Computed values

Gd2LuGaO6 (No. 36) by DFT-r2SCAN → maximum magnetic moment on an individual atom 6.83 μ_B, magnetization 0.00 T, energetic preference for ferromagnetism over the lowest-lying alternative ordering -1 meV per magnetic atom
Co2MnMoO6 (No. 146) by r2SCAN+U (remark: the magnetic order is undecided) → maximum magnetic moment on an individual atom 4.09 μ_B, magnetization 0.00 T, energetic preference for ferromagnetism over the lowest-lying alternative ordering -18 meV per magnetic atom
CaNi(SeO3)2 (P-1) by r2SCAN+U (remark: the magnetic order is undecided) → maximum magnetic moment on an individual atom 1.71 μ_B, magnetization 0.00 T, energetic preference for ferromagnetism over the lowest-lying alternative ordering 0.0 meV per magnetic atom
La2NiMnO6 (No. 14) by DFT-r2SCAN → maximum magnetic moment on an individual atom 2.63 μ_B, magnetization 0.50 T, energetic preference for ferromagnetism over the lowest-lying alternative ordering 10 meV per magnetic atom; vs measured: saturation moment per atom 0.425 μB (B-site ordered monoclinic double perovskite, ceramic, 10 K, SQUID-VSM magnetometry); La2NiMnO6 (double perovskite): ordered moment 3 μB (ceramic, for Mn, neutron diffraction)
CrAs2O7 (P-1) by r2SCAN+U (remark: the magnetic order is undecided) → maximum magnetic moment on an individual atom 1.72 μ_B, magnetization 0.18 T, energetic preference for ferromagnetism over the lowest-lying alternative ordering -0.1 meV per magnetic atom
Ba2In (No. 62) by DFT-r2SCAN (remark: the magnetic order is undecided) → maximum magnetic moment on an individual atom 0.14 μ_B, magnetization 0.04 T, spin polarization ratio at the Fermi energy (absolute value) 17 %, energetic preference for ferromagnetism over the lowest-lying alternative ordering 4 meV per magnetic atom
Rb4Ni3RhO8 (No. 38) by DFT-r2SCAN (remark: the magnetic order is undecided) → maximum magnetic moment on an individual atom 1.24 μ_B, magnetization 0.00 T, energetic preference for ferromagnetism over the lowest-lying alternative ordering -1 meV per magnetic atom
CoRuO4 (I41md) by r2SCAN+U → maximum magnetic moment on an individual atom 0.90 μ_B, magnetization 0.00 T, spin polarization ratio at the Fermi energy (absolute value) 0.0 %, energetic preference for ferromagnetism over the lowest-lying alternative ordering -12 meV per magnetic atom
rhombohedral LaNiO3 by r2SCAN+U+rVV10 → maximum magnetic moment on an individual atom 1.21 μ_B, magnetization 0.21 T, spin polarization ratio at the Fermi energy (absolute value) 100 %, energetic preference for ferromagnetism over the lowest-lying alternative ordering 42 meV per magnetic atom
EuRhSb (No. 62) by DFT-r2SCAN → maximum magnetic moment on an individual atom 6.72 μ_B, magnetization 0.00 T, spin polarization ratio at the Fermi energy (absolute value) 0.0 %, energetic preference for ferromagnetism over the lowest-lying alternative ordering -3 meV per magnetic atom
KGdPdO3 (No. 12) by DFT-r2SCAN → maximum magnetic moment on an individual atom 6.85 μ_B, magnetization 0.00 T, energetic preference for ferromagnetism over the lowest-lying alternative ordering -2 meV per magnetic atom
CoZr4N4 (No. 63) by DFT-r2SCAN (remark: the magnetic order is undecided) → maximum magnetic moment on an individual atom 1.55 μ_B, magnetization 0.14 T, spin polarization ratio at the Fermi energy (absolute value) 19 %, energetic preference for ferromagnetism over the lowest-lying alternative ordering 2 meV per magnetic atom
Pb2FeVO6 (No. 38) by r2SCAN+U → maximum magnetic moment on an individual atom 3.86 μ_B, magnetization 0.00 T, energetic preference for ferromagnetism over the lowest-lying alternative ordering -237 meV per magnetic atom
T′-phase Nd2CuO4 by DFT-r2SCAN (remark: 4f moments left out) → maximum magnetic moment on an individual atom 0.48 μ_B, magnetization 0.00 T, energetic preference for ferromagnetism over the lowest-lying alternative ordering -45 meV per magnetic atom; vs measured: ordered moment 1.3 μB (for Nd, roughly, at 0.4 K, by neutron scattering, on a single crystal)
EuOs4B4 (No. 86) by DFT-PBE → maximum magnetic moment on an individual atom 6.50 μ_B, magnetization 0.00 T, spin polarization ratio at the Fermi energy (absolute value) 0.0 %, energetic preference for ferromagnetism over the lowest-lying alternative ordering 0.0 meV per magnetic atom
FeZr2S4 (No. 8) by DFT-r2SCAN → maximum magnetic moment on an individual atom 2.55 μ_B, magnetization 0.00 T, energetic preference for ferromagnetism over the lowest-lying alternative ordering -18 meV per magnetic atom
Rb3MnO4 (No. 11) by r2SCAN+U (remark: the magnetic order is undecided) → maximum magnetic moment on an individual atom 1.55 μ_B, magnetization 0.14 T, energetic preference for ferromagnetism over the lowest-lying alternative ordering 0.0 meV per magnetic atom
ZnBeCr4S8 (F-43m) by DFT-r2SCAN → maximum magnetic moment on an individual atom 2.70 μ_B, magnetization 0.00 T, energetic preference for ferromagnetism over the lowest-lying alternative ordering -25 meV per magnetic atom
CoRhF6 (R-3) by DFT-r2SCAN → maximum magnetic moment on an individual atom 2.98 μ_B, magnetization 0.49 T, energetic preference for ferromagnetism over the lowest-lying alternative ordering 4 meV per magnetic atom
TcBr3 (P63/mcm) by r2SCAN+rVV10 → maximum magnetic moment on an individual atom 1.46 μ_B, magnetization 0.00 T
Tl2CuCoCl6 (No. 36) by r2SCAN+U → maximum magnetic moment on an individual atom 2.61 μ_B, magnetization 0.00 T, energetic preference for ferromagnetism over the lowest-lying alternative ordering -86 meV per magnetic atom
wurtzite CoO (No. 186) by r2SCAN+U → maximum magnetic moment on an individual atom 2.46 μ_B, magnetization 0.00 T, energetic preference for ferromagnetism over the lowest-lying alternative ordering -56 meV per magnetic atom; vs measured: CoO (NaCl type): ordered moment 3.8 μB (for Co, low temperature, type 2 structure, moment 11.5 deg from [001], neutron diffraction)
CuGeO3 (No. 10) by DFT-r2SCAN → maximum magnetic moment on an individual atom 0.65 μ_B, magnetization 0.00 T, energetic preference for ferromagnetism over the lowest-lying alternative ordering -4 meV per magnetic atom
LiRuO3 (R3c) by DFT-r2SCAN → maximum magnetic moment on an individual atom 1.27 μ_B, magnetization 0.00 T